Simulation summary

DFT (PBE) run on Al2PAs (space group P-4m2), -2.4% biaxial strain in the (001) plane finished: mean atomic volume = 21.6 Å^3/atom
HSE06@PBE run on GeSb2SeTe3, two-dimensional crystal finished: calculated lowest direct bandgap = 0.797 eV
DFT (PBE) run on HoMn6S8 (space group P1) finished: mean atomic volume = 15.9 Å^3/atom
rSCAN run on Ga4HfGeSi2O14 (space group Cm) (remark: doubtful: it includes the strain energy of another functional's geometry) finished: heat of formation = -2.52 eV per atom
DFT (PBE) run on MgCuW2O8 (space group P2) finished: density of states N(E) averaged over approximately EF ± 0.4 eV = 0.213 states/eV per atom, spin polarization near the Fermi level = -83.16 %, highest spin moment of any atom = 0.630 Bohr magnetons
DFT (PBEsol) run on AgAl3 (space group C2/m), biaxially strained by +1.6% in the (001) plane, cell otherwise fixed (remark: doubtful: the k-mesh, or the interpolation on it, may be too coarse) finished: density of states N(E) averaged over approximately EF ± 0.2 eV = 0.324 states/eV per atom
DFT (PBEsol) run on Cs2KYCl6 (space group Fm-3m) finished: volumetric mass density = 2.956 g/cc, average nearest-neighbor distance = 2.900 Å, a = 11.09 Å, ⟨d⟩ from the K site to its 6 NNs = 2.942 Å; vs observed: a = 11.128 Å (elpasolite (cubic K2NaAlF6 type), powder X-ray diffraction)
rSCAN run on SrFe2P4O14 (space group P-1), ε_biax = -3% in the (001) plane (remark: not the ground state; doubtful) finished: harmonic average of the effective mass of holes over crystal directions = 1.570 m_e
DFT (PBEsol) run on Zr2PtNiGe2 (space group P-4m2), lattice parameters set to Ti2PtNiGe2 values finished: electron effective mass m* = 0.72 m_e
DFT (PBEsol) run on CdZn2O3 (space group R3), at 5 GPa finished: a = 5.721 Å, unit-cell parameter c = 16.12 Å, volumetric mass density = 6.348 g/cc, average nearest-neighbor distance = 1.980 Å, ⟨d⟩ from the Cd site to its 4 NNs = 2.152 Å
EAM (force field) run on TaMo5 (space group P2/m) finished: bulk modulus B = 255 GPa
DFT (r2SCAN) run on TaNb5Mo6Al4 (space group C2) finished: calculated E_gap = 0.00 eV
PBEsol+D3 run on ordered Ga0.75Al0.25P (space group Amm2), ε_biax = -1% in the (001) plane finished: calculated lowest direct bandgap = 1.554 eV
HSE06@PBE run on ordered In0.75Ga0.25P (space group P-43m) finished: calculated E_gap = 1.29 eV; vs observed: In0.75Ga0.25P (P63mc): band gap = 1.6 eV (nanostructure, 10 K, photoluminescence assigned to band-to-band emission)
hybrid DFT (HSE06) run on tin(IV) selenide (SnSe2), two-dimensional crystal finished: ionization potential = 6.59 eV
HSE06@PBE run on HgZnCl4, sheet, on the lattice of HgZnBr4 finished: calculated lowest direct bandgap = 3.884 eV
DFT (r2SCAN) run on Li6CoCl8 (space group Fm-3m) finished: magnetic moment = 0.20 μB/atom
SevenNet-0 (machine-learned potential) run on CsYTi2O6 (space group P4/mmm) finished: C11 = 255.8 GPa, C12 = 127.5 GPa, C13 = 101.3 GPa, C33 = 333.0 GPa, C44 = -217.3 GPa
DFT (PBE) run on AlIn5N6 (space group P31m) finished: mean atomic volume = 15.0 Å^3/atom
rVV10 run on Si4CGe3 (space group Amm2), ε_[010] = +1.6%, uniaxial (remark: doubtful) finished: density of states N(E) averaged over approximately EF ± 0.2 eV = 0.126 states/eV per atom
DFT (PBE) run on perovskite SrVO3, FM (remark: doubtful) finished: highest spin moment of any atom = 0.328 Bohr magnetons
LAK run on AlBN2 (space group P3m1), ε_biax = -1.2% in the (0001) plane finished: ΔE vs. the undeformed cell = 4.614 meV atom⁻¹, average in-plane normal stress (+ tensile, − compressive) = -7.326 GPa
DFT (PBEsol) run on Cs2CuF4 (space group I4/mmm) finished: mean atomic volume = 18.5 Å^3/atom
DFT (PBE) run on InSc3N4 (space group P-6m2), +0.75% shear strain between [11-20] and [0001] finished: average nearest-neighbor distance = 2.162 Å, shortest N–neighbor distance in the first coordination shell = 2.162 Å, maximum first-shell N–neighbour separation r_max = 2.406 Å